Relaxed structures from a DFT study of interstitial C in ZnO (P63mc)

They can include metastable forms, forms that only their symmetry keeps from distorting, and reference structures, such as a clean host or a free molecule. Many lattices were held, and may come from another functional.

A supercell with the defect (1 C, 36 O and 36 Zn atoms, charge +1, net moment 1 μB), relaxed in r2SCAN:
73
Lattice="9.7223 0 0 4.8612 8.4198 0 0 0 10.4402" pbc="T T T"
Zn 4.861 4.679 0
Zn 8.106 4.665 0.004
Zn 6.472 7.494 0.004
O 9.2 1.573 1.437
O 3.26 1.89 1.973
O 6.425 1.88 1.966
O 4.879 4.69 1.976
O 8.12 4.681 1.993
O 11.367 4.687 1.973
O 12.942 7.434 1.966
O 6.493 7.5 1.993
O 9.717 7.483 1.982
C 9.995 2.03 2.235
Zn 4.826 0.926 2.603
Zn 3.269 3.76 2.605
Zn 6.487 3.752 2.599
Zn 8.099 6.548 2.608
Zn 11.315 6.526 2.603
Zn 4.871 6.551 2.599
Zn 7.716 0.715 2.758
Zn 1.829 0.846 2.776
Zn 9.749 3.97 2.777
O 4.873 0.933 4.577
O 8.116 0.945 4.626
O 3.254 3.752 4.581
O 6.488 3.757 4.573
O 4.876 6.55 4.573
O 8.114 6.557 4.583
O 11.344 6.565 4.577
O 1.661 0.924 4.72
O 9.731 3.785 4.721
Zn 6.456 1.911 5.219
Zn 4.871 4.685 5.227
Zn 12.983 7.445 5.218
Zn 9.725 7.488 5.236
Zn 3.297 1.907 5.253
Zn 9.749 1.888 5.264
Zn 8.065 4.709 5.254
Zn 11.4 4.713 5.254
Zn 6.489 7.439 5.254
O 3.264 1.892 7.214
O 6.434 1.898 7.174
O 4.863 4.68 7.201
O 8.071 4.694 7.217
O 11.371 4.689 7.214
O 6.48 7.45 7.217
O 12.961 7.431 7.173
O 9.718 7.483 7.21
O 9.71 1.865 7.27
Zn 8.014 0.885 7.677
Zn 1.679 0.901 7.752
Zn 9.721 3.81 7.751
Zn 4.857 0.928 7.852
Zn 6.469 3.748 7.855
Zn 3.257 3.753 7.857
Zn 4.859 6.537 7.855
Zn 8.107 6.552 7.869
Zn 11.333 6.551 7.853
O 7.978 0.866 9.65
O 1.622 0.921 9.756
O 4.83 0.927 9.822
Zn 9.643 1.825 9.793
O 3.238 3.742 9.83
O 6.483 3.735 9.83
O 9.711 3.751 9.756
O 8.088 6.541 9.842
O 11.319 6.528 9.822
O 4.854 6.556 9.83
Zn 3.213 1.87 10.428
Zn 6.461 1.858 10.415
Zn 11.328 4.656 10.428
Zn 9.712 7.479 10.438
Zn 12.94 7.476 10.415

A supercell with the defect (1 C, 96 O and 96 Zn atoms, charge +1, net moment 1 μB), relaxed in r2SCAN:
193
Lattice="12.9631 0 0 6.4815 11.2264 0 0 0 15.6603" pbc="T T T"
Zn 11.344 4.67 0
Zn 8.096 10.295 0
O 12.434 1.564 1.458
O 3.306 1.885 1.972
O 6.464 1.893 1.956
O 9.636 1.874 1.956
O 4.875 4.685 1.97
O 8.118 4.679 1.973
O 11.354 4.688 1.99
O 14.628 4.726 1.972
O 6.491 7.497 1.973
O 9.716 7.48 1.966
O 12.96 7.48 1.977
O 16.214 7.456 1.956
O 17.783 10.214 1.956
O 8.117 10.294 1.99
O 11.338 10.29 1.977
O 14.576 10.286 1.976
C 13.26 2.041 2.212
Zn 4.901 0.925 2.616
Zn 8.015 0.926 2.605
Zn 9.727 3.743 2.61
Zn 3.268 3.757 2.614
Zn 6.492 3.756 2.597
Zn 4.879 6.55 2.597
Zn 8.099 6.547 2.599
Zn 11.327 6.572 2.61
Zn 14.594 6.587 2.616
Zn 9.736 9.328 2.61
Zn 12.951 9.348 2.603
Zn 16.153 9.283 2.605
Zn 6.485 9.359 2.61
Zn 10.917 0.689 2.736
Zn 1.862 0.843 2.752
Zn 13.004 3.995 2.752
O 4.874 0.938 4.593
O 8.119 0.939 4.582
O 11.353 0.941 4.594
O 3.247 3.746 4.595
O 6.49 3.743 4.577
O 9.735 3.743 4.589
O 4.866 6.556 4.577
O 8.109 6.553 4.579
O 11.347 6.553 4.588
O 14.592 6.559 4.593
O 6.489 9.366 4.589
O 9.728 9.357 4.588
O 12.967 9.358 4.581
O 16.216 9.369 4.582
O 1.665 0.922 4.691
O 12.974 3.788 4.692
Zn 6.495 1.88 5.222
Zn 12.987 1.885 5.237
Zn 4.879 4.688 5.212
Zn 8.105 4.685 5.209
Zn 6.489 7.483 5.209
Zn 9.724 7.486 5.222
Zn 12.966 7.49 5.223
Zn 16.218 7.492 5.221
Zn 11.349 10.291 5.223
Zn 14.583 10.291 5.216
Zn 3.29 1.896 5.277
Zn 9.715 1.891 5.255
Zn 11.319 4.704 5.268
Zn 14.629 4.708 5.277
Zn 8.113 10.258 5.268
Zn 17.838 10.274 5.255
O 3.25 1.876 7.242
O 6.485 1.875 7.194
O 9.728 1.87 7.218
O 12.963 1.871 7.212
O 4.868 4.682 7.189
O 8.1 4.681 7.186
O 11.342 4.683 7.235
O 14.592 4.683 7.242
O 6.483 7.482 7.186
O 9.723 7.485 7.196
O 12.964 7.487 7.197
O 16.209 7.485 7.194
O 8.106 10.288 7.235
O 11.346 10.29 7.197
O 14.582 10.29 7.189
O 17.826 10.296 7.218
Zn 1.622 0.937 7.848
Zn 4.876 0.928 7.838
Zn 8.096 0.929 7.824
Zn 6.484 3.745 7.827
Zn 12.965 3.742 7.848
Zn 3.26 3.753 7.847
Zn 9.71 3.751 7.831
Zn 4.866 6.55 7.827
Zn 8.102 6.549 7.827
Zn 11.344 6.563 7.839
Zn 14.585 6.566 7.838
Zn 6.483 9.341 7.831
Zn 9.735 9.349 7.839
Zn 12.964 9.356 7.831
Zn 16.195 9.353 7.823
Zn 11.349 0.939 7.855
O 1.614 0.938 9.836
O 4.867 0.929 9.812
O 8.088 0.927 9.797
O 11.343 0.937 9.84
O 3.252 3.749 9.817
O 6.483 3.743 9.804
O 12.962 3.736 9.836
O 9.712 3.753 9.802
O 4.863 6.55 9.804
O 8.103 6.55 9.804
O 11.343 6.558 9.813
O 14.58 6.557 9.812
O 6.485 9.342 9.802
O 16.189 9.348 9.797
O 9.73 9.351 9.813
O 12.96 9.354 9.808
Zn 3.254 1.876 10.418
Zn 6.48 1.876 10.436
Zn 9.695 1.883 10.397
Zn 4.871 4.684 10.443
Zn 8.096 4.684 10.441
Zn 11.33 4.688 10.417
Zn 14.595 4.687 10.418
Zn 6.483 7.477 10.441
Zn 9.719 7.483 10.443
Zn 12.962 7.489 10.444
Zn 16.207 7.481 10.436
Zn 8.104 10.276 10.418
Zn 11.346 10.288 10.444
Zn 14.578 10.288 10.436
Zn 17.82 10.263 10.397
Zn 12.964 1.872 10.467
O 3.256 1.881 12.401
O 6.469 1.876 12.414
O 9.666 1.892 12.374
O 4.862 4.678 12.42
O 8.094 4.681 12.419
O 11.315 4.689 12.4
O 14.6 4.686 12.4
O 6.48 7.477 12.419
O 9.716 7.48 12.423
O 12.956 7.481 12.424
O 16.201 7.471 12.414
O 17.813 10.232 12.374
O 8.098 10.261 12.401
O 11.336 10.287 12.424
O 14.575 10.286 12.415
O 12.949 1.863 12.491
Zn 11.244 0.879 12.88
Zn 1.678 0.896 12.966
Zn 4.863 0.931 13.043
Zn 8.076 0.929 13.039
Zn 3.246 3.745 13.043
Zn 6.479 3.743 13.044
Zn 9.709 3.744 13.043
Zn 12.957 3.811 12.965
Zn 4.861 6.546 13.044
Zn 8.097 6.546 13.049
Zn 14.58 6.552 13.043
Zn 6.477 9.344 13.043
Zn 16.185 9.336 13.038
Zn 12.956 9.351 13.049
Zn 11.334 6.554 13.05
Zn 9.722 9.345 13.051
O 11.222 0.866 14.866
O 1.627 0.924 14.977
O 4.842 0.931 15.023
O 8.07 0.923 15.019
Zn 12.885 1.826 15.008
O 3.234 3.738 15.028
O 6.482 3.745 15.025
O 9.729 3.733 15.03
O 12.956 3.754 14.976
O 4.863 6.548 15.025
O 8.097 6.546 15.029
O 11.337 6.537 15.033
O 14.569 6.535 15.022
O 12.948 9.347 15.031
O 16.177 9.333 15.019
O 6.477 9.366 15.03
O 9.71 9.356 15.033
Zn 3.229 1.871 15.647
Zn 6.46 1.875 15.635
Zn 9.694 1.857 15.622
Zn 4.86 4.677 15.649
Zn 14.577 4.668 15.647
Zn 9.717 7.481 15.644
Zn 16.196 7.463 15.634
Zn 14.569 10.283 15.646
Zn 17.798 10.272 15.622
Zn 8.104 4.675 15.651
Zn 6.48 7.487 15.65
Zn 12.957 7.477 15.651
Zn 11.334 10.29 15.651

A supercell with the defect (1 C, 36 O and 36 Zn atoms, charge +1, net moment 1 μB), relaxed in HSE06 with r2SCAN's correction to the forces for the k-mesh:
73
Lattice="9.7644 0 0 4.8822 8.4562 0 0 0 10.4873" pbc="T T T"
O 9.25 1.583 1.438
O 3.272 1.891 1.971
O 6.456 1.881 1.968
O 4.893 4.704 1.977
O 8.148 4.699 1.993
O 11.412 4.708 1.971
O 6.516 7.524 1.993
O 9.756 7.513 1.983
O 12.994 7.469 1.968
C 10.042 2.039 2.225
Zn 4.846 0.929 2.602
Zn 3.274 3.769 2.607
Zn 6.507 3.763 2.603
Zn 4.885 6.572 2.603
Zn 8.13 6.572 2.608
Zn 11.364 6.552 2.602
Zn 7.749 0.715 2.764
Zn 1.848 0.834 2.781
Zn 9.785 4 2.781
O 4.893 0.936 4.587
O 8.147 0.946 4.638
O 3.266 3.766 4.593
O 6.514 3.77 4.587
O 4.894 6.576 4.587
O 8.147 6.582 4.593
O 11.393 6.59 4.586
O 1.664 0.926 4.729
O 9.771 3.797 4.729
Zn 6.481 1.917 5.237
Zn 4.89 4.704 5.239
Zn 9.767 7.519 5.246
Zn 13.037 7.475 5.237
Zn 3.308 1.912 5.265
Zn 9.789 1.893 5.279
Zn 8.101 4.727 5.266
Zn 11.446 4.73 5.265
Zn 6.517 7.47 5.266
O 3.275 1.895 7.235
O 6.462 1.899 7.198
O 4.879 4.696 7.224
O 8.103 4.711 7.238
O 11.416 4.707 7.234
O 6.505 7.478 7.238
O 9.756 7.511 7.23
O 13.013 7.464 7.198
O 9.75 1.869 7.297
Zn 8.044 0.885 7.712
Zn 1.684 0.898 7.773
Zn 9.758 3.826 7.773
Zn 4.874 0.927 7.875
Zn 3.265 3.764 7.879
Zn 6.492 3.76 7.878
Zn 4.875 6.56 7.878
Zn 8.137 6.575 7.893
Zn 11.377 6.575 7.876
O 8.028 0.878 9.691
O 1.634 0.924 9.786
Zn 9.701 1.842 9.808
O 9.755 3.771 9.785
O 4.858 0.93 9.855
O 3.252 3.757 9.862
O 6.511 3.751 9.863
O 4.876 6.583 9.863
O 8.125 6.57 9.875
O 11.372 6.561 9.855
Zn 3.235 1.878 10.462
Zn 6.495 1.868 10.451
Zn 4.882 4.699 10.479
Zn 8.141 4.686 10.48
Zn 11.381 4.681 10.463
Zn 6.502 7.526 10.48
Zn 9.756 7.512 10.475
Zn 13.001 7.512 10.451

A supercell with the defect (1 C, 36 O and 36 Zn atoms, charge +1, net moment 1 μB), relaxed in PBEsol with r2SCAN's correction to the forces for the k-mesh:
73
Lattice="9.708 0 0 4.854 8.4074 0 0 0 10.449" pbc="T T T"
O 9.181 1.564 1.421
O 3.251 1.884 1.962
O 6.414 1.876 1.954
O 4.869 4.679 1.965
O 8.106 4.67 1.983
O 11.348 4.675 1.962
O 12.922 7.419 1.954
O 6.48 7.485 1.983
O 9.701 7.469 1.97
C 9.976 2.022 2.228
Zn 4.814 0.919 2.598
Zn 6.474 3.743 2.595
Zn 3.262 3.75 2.6
Zn 4.861 6.537 2.595
Zn 8.084 6.534 2.603
Zn 11.293 6.511 2.597
Zn 7.691 0.704 2.757
Zn 1.811 0.848 2.765
Zn 9.731 3.944 2.767
O 4.869 0.931 4.569
O 8.103 0.943 4.621
O 3.252 3.748 4.573
O 6.48 3.753 4.566
O 4.871 6.54 4.566
O 8.106 6.548 4.575
O 11.33 6.556 4.568
O 1.661 0.923 4.712
O 9.72 3.78 4.713
Zn 3.295 1.905 5.247
Zn 6.448 1.91 5.217
Zn 4.867 4.68 5.225
Zn 8.057 4.704 5.248
Zn 11.386 4.707 5.247
Zn 6.484 7.429 5.247
Zn 12.967 7.434 5.217
Zn 9.715 7.478 5.232
Zn 9.736 1.885 5.253
O 3.254 1.885 7.207
O 6.419 1.891 7.17
O 4.851 4.668 7.196
O 8.054 4.684 7.21
O 11.35 4.677 7.207
O 6.467 7.434 7.21
O 12.938 7.415 7.17
O 9.7 7.468 7.203
O 9.69 1.856 7.258
Zn 1.67 0.893 7.748
Zn 7.995 0.878 7.675
Zn 9.7 3.798 7.747
Zn 4.843 0.921 7.85
Zn 3.245 3.741 7.855
Zn 6.454 3.738 7.854
Zn 4.847 6.522 7.853
Zn 8.091 6.538 7.867
Zn 11.31 6.535 7.851
O 7.971 0.867 9.648
O 1.624 0.919 9.752
O 4.826 0.927 9.818
Zn 9.636 1.826 9.781
O 3.235 3.737 9.826
O 6.475 3.731 9.827
O 9.698 3.749 9.752
O 4.85 6.547 9.827
O 8.079 6.532 9.837
O 11.306 6.52 9.818
Zn 3.212 1.869 10.429
Zn 6.455 1.858 10.415
Zn 4.857 4.674 10.441
Zn 8.097 4.661 10.447
Zn 11.314 4.651 10.429
Zn 6.467 7.483 10.447
Zn 9.701 7.47 10.437
Zn 12.926 7.466 10.415
